Computed values

We ran SevenNet-0 (machine-learned potential) on wurtzite GaN (space group P63mc) (-2% biaxial strain in the (0001) plane) and found that its cell volume per atom is 11 Å^3/atom. In the lab, unstrained GaN (P63mc) shows a volume of 11.52 Å³/atom (diffraction).

When normal spinel MgAl2O4 (-1% strain applied along the [001] axis) is calculated with LAK (remark: doubtful), the hole effective mass mh* harmonically averaged over directions is 3.342 m_0.